Simulation summary

compound; space group; method; density of states N(E) averaged over approximately EF ± 0.4 eV [states/eV per atom]; spin polarization around the Fermi energy [%]; largest local magnetic moment (spin contribution) [Bohr magnetons]; experiment
B1 Fe1; Pnma; r2SCAN; 0.600; -35.46; 1.895; ordered moment 1.1 μB (for Fe, 4 K, magnetisation)